Calculations on Ag5As [R32] with WC yield a density of states at the Fermi energy of 0.256 states/eV per atom.

Calculations on rock salt RbCl with DFT (PBE) yield an atomic volume of 37 Å3/atom. Measurements on it find a volume of 35.60 Å³/atom (diffraction).